Calculated properties

compound & space group & system & measured & theory & remark & V/N [Å3/atom] \\
\hline
Sc3BN4 & Pm & at 3 GPa & - & MACE-MPA-0 (machine-learned potential) & doubtful: it relaxed to a cell whose proportions differ from the given one's by over 8% & 13.0 \\
B2 TlY & - & - & volume = 26.39 Å³/atom (diffraction) & WC & - & 26.1 \\
L12 ZrRh3 & - & - & volume = 14.68 Å³/atom (diffraction) & PBEsol & - & 14.9 \\
tetragonal zinc nitride fluoride & P-4m2, #115 & at 5 GPa & - & PBEsol & - & 13.0 \\
hexagonal BiNbSe4 & P-6m2, #187 & - & - & PBE+D3(BJ) & - & 24.0 \\
rhombohedral SnZnSeTe & R3m, #160 & - & - & LDA & - & 24.2 \\
orthorhombic SnPbSi2Ge4 & Fmm2, #42 & -3% biaxial strain in the (001) plane & - & GFN1-xTB (tight binding) & - & 25.9 \\
tetragonal ordered Cd0.5Hg0.5S & P-4m2, #115 & - & - & PBEsol & - & 25.2 \\
cubic NaBaHfBiO6 & F-43m, #216 & - & - & AM05 & - & 14.2 \\
Ba2HfZrO6 & Fm-3m & +0.5% biaxial strain in the (001) plane & - & PBEsol & - & 14.6 \\
Cu2AuAl & Fm-3m & - & - & r2SCAN & - & 13.7 \\
tetragonal ordered Zr0.5Ti0.5O2 & I-4m2, #119 & - & - & PET-OMAD-S (machine-learned potential) & - & 12.7 \\
rhombohedral iron platinum & R-3m, #166 & - & FePt (P4/mmm): volume = 13.70 Å³/atom (diffraction) & PBEsol & - & 13.5 \\
cubic indium(II) telluride & F-43m, #216 & - & InTe (Fm-3m): volume = 29.22 Å³/atom (diffraction) & PET-MAD-S 1.6 (machine-learned potential) & - & 41.4 \\
orthorhombic B2NP & Cmm2, #35 & at 4 GPa & - & r²SCAN+D3(BJ) & - & 11.6 \\
cubic NaBi2 & Fd-3m, #227 & - & - & PBE & - & 34.8 \\
L10 NiFe & P4/mmm & - & volume = 11.49 Å³/atom (diffraction) & PBEsol & - & 10.8 \\
tetragonal CaZn3O4 & I-42m, #121 & -0.5% uniaxial strain along [100] & - & LDA & - & 12.5 \\
trigonal ordered In0.75Ga0.25Se0.75S0.25 & P3m1, #156 & at 1 GPa & - & rVV10 & - & 27.9 \\
BaCa2PbO & P4/mmm & - & - & SevenNet-0 (machine-learned potential) & - & 27.7 \\
L21 CrCo2Al & - & +2.4% biaxial strain in the (001) plane & - & PBEsol & - & 11.4 \\
CdHgTe2 & P-6m2 & at 0.5 GPa & - & PET-OMAD-S (machine-learned potential) & doubtful: it relaxed to a cell whose proportions differ from the given one's by over 8% & 32.4 \\
CO2 & P6222 & at 6 GPa & CO2 (Pa-3) at ambient pressure: volume = 14.82 Å³/atom (150 K, diffraction) & PBEsol & - & 7.9 \\
monoclinic ordered Ge0.2Si0.8 & C2, #5 & - & - & PET-OMat-S (machine-learned potential) & - & 21.0 \\